| compound | space group | system | method | remark | result | experimental value |
|---|---|---|---|---|---|---|
| Cu<sub>7</sub>Sn<sub>3</sub> | #12 | - | DFT (PBEsol) | - | mean density of states in a window of roughly ±0.2 eV centred on E<sub>F</sub> 0.309 states/eV per atom | - |
| Sc<sub>4</sub>SiGeTe<sub>2</sub> | #10 | - | DFT (PBEsol) | - | mean density of states in a window of roughly ±0.2 eV centred on E<sub>F</sub> 0.207 states/eV per atom | - |
| AlW<sub>8</sub> | #139 | - | DFT (LDA) | - | mean density of states in a window of roughly ±0.2 eV centred on E<sub>F</sub> 0.519 states/eV per atom | - |
| Mo6SnGa | P4/mmm | - | r2SCAN+rVV10+SOC | - | mean density of states in a window of roughly ±0.2 eV centred on E<sub>F</sub> 0.806 states/eV per atom | - |
| Na<sub>2</sub>PbSnO<sub>4</sub> | #187 | - | DFT (r2SCAN) | - | mean density of states in a window of roughly ±0.2 eV centred on E<sub>F</sub> 0.088 states/eV per atom | - |
| Sc<sub>2</sub>MnAlO<sub>6</sub> | #146 | - | DFT (PBEsol) | - | mean density of states in a window of roughly ±0.2 eV centred on E<sub>F</sub> 0.403 states/eV per atom; spin polarization P close to the Fermi level 100 %; largest on-site spin moment 3.556 μ_B | - |
| MgTaNi<sub>2</sub> | #123 | - | hybrid DFT (HSE06) | - | mean density of states in a window of roughly ±0.2 eV centred on E<sub>F</sub> 0.287 states/eV per atom; Fermi-surface average of v<sub>F</sub> 6.231 10⁵ m/s | - |
| MoFeIr<sub>2</sub> | #47 | lattice parameters set to CrFeIr<sub>2</sub> values | TM | - | mean density of states in a window of roughly ±0.2 eV centred on E<sub>F</sub> 0.650 states/eV per atom; Fermi-surface average of v<sub>F</sub> 4.557 10⁵ m/s; spin polarization P close to the Fermi level 6.77 %; largest on-site spin moment 2.270 μ_B | - |
| 2H-WSSe | - | - | LDA+SOC | - | mean density of states in a window of roughly ±0.2 eV centred on E<sub>F</sub> 0.399 states/eV per atom | - |
| Pd<sub>3</sub>Sb<sub>2</sub> | #72 | - | hybrid DFT (HSE06) | - | mean density of states in a window of roughly ±0.2 eV centred on E<sub>F</sub> 0.330 states/eV per atom | - |
| W<sub>4</sub>Mo<sub>3</sub> | #139 | [110] axis strained uniaxially by -1% | r2SCAN+rVV10 | doubtful | mean density of states in a window of roughly ±0.2 eV centred on E<sub>F</sub> 0.442 states/eV per atom | - |
| VRe | #221 | - | SOGGA | - | mean density of states in a window of roughly ±0.2 eV centred on E<sub>F</sub> 0.474 states/eV per atom; Fermi-surface average of v<sub>F</sub> 5.180 10⁵ m/s; energy relative to the Imma phase -32.62 meV per atom | - |
| Au<sub>3</sub>Cd | #139 | - | DFT (LDA) | - | mean density of states in a window of roughly ±0.2 eV centred on E<sub>F</sub> 0.297 states/eV per atom; Fermi-surface average of v<sub>F</sub> 12.82 10⁵ m/s | - |
| Hf<sub>4</sub>TiV | #38 | - | DFT (PBEsol) | - | mean density of states in a window of roughly ±0.2 eV centred on E<sub>F</sub> 1.503 states/eV per atom; spin polarization P close to the Fermi level -19.89 %; largest on-site spin moment 1.370 μ_B | - |
| Au<sub>2</sub>AgSb | #123 | - | DFT (PBEsol) | doubtful | mean density of states in a window of roughly ±0.2 eV centred on E<sub>F</sub> 0.375 states/eV per atom | - |
| CaLuSi2 | Amm2 | - | MS-B86bl | - | mean density of states in a window of roughly ±0.2 eV centred on E<sub>F</sub> 0.485 states/eV per atom; Fermi-surface average of v<sub>F</sub> 4.221 10⁵ m/s | - |
| RbIr<sub>3</sub>O<sub>6</sub> | #12 | - | MS-B86bl | - | mean density of states in a window of roughly ±0.2 eV centred on E<sub>F</sub> 0.721 states/eV per atom | - |
| FeB (iron monoboride) | #63 | [010] axis strained uniaxially by +1% | r2SCAN-L | - | mean density of states in a window of roughly ±0.2 eV centred on E<sub>F</sub> 0.707 states/eV per atom; Fermi-surface average of v<sub>F</sub> 3.003 10⁵ m/s; spin polarization P close to the Fermi level -43.02 %; largest on-site spin moment 1.511 μ_B | unstrained FeB (Pnma): ordered moment 1.1 μB (for Fe, 4 K, magnetisation) |
| Zr6GaP2 | P-62m | +3% biaxial strain in the (0001) plane | hybrid DFT (HSE06) | - | mean density of states in a window of roughly ±0.2 eV centred on E<sub>F</sub> 0.243 states/eV per atom; strain energy per atom 27.04 meV per atom; direction-averaged in-plane stress σ<sub>ip</sub> (positive for tension) 7.263 GPa | - |
| FeTaTe<sub>3</sub> | #11 | AFM, alternating (010) planes | r2SCAN+D3(BJ) | - | mean density of states in a window of roughly ±0.2 eV centred on E<sub>F</sub> 0.247 states/eV per atom; largest on-site spin moment 2.595 μ_B | - |
| Sc<sub>6</sub>RuTe<sub>2</sub> | #189 | [1-100] axis strained uniaxially by -1.5% | MS-PBEl | doubtful: the cells may differ in a second way, such as a distortion that only some of them made, so their differences needn't come from the stated change | mean density of states in a window of roughly ±0.2 eV centred on E<sub>F</sub> 0.916 states/eV per atom | - |
| BaCo<sub>2</sub>Pb<sub>2</sub> | #139 | - | DFT (PBEsol) | - | mean density of states in a window of roughly ±0.2 eV centred on E<sub>F</sub> 0.766 states/eV per atom; spin polarization P close to the Fermi level -0.13 %; largest on-site spin moment 0.599 μ_B | - |
| Sc2TiGe | Cmcm | on the lattice of TiNb2Ge | WC | - | mean density of states in a window of roughly ±0.2 eV centred on E<sub>F</sub> 1.091 states/eV per atom; spin polarization P close to the Fermi level -6.69 %; largest on-site spin moment 0.919 μ_B | - |
| Ta<sub>4</sub>Nb<sub>5</sub> | #164 | - | N12-SX | - | mean density of states in a window of roughly ±0.2 eV centred on E<sub>F</sub> 1.033 states/eV per atom | - |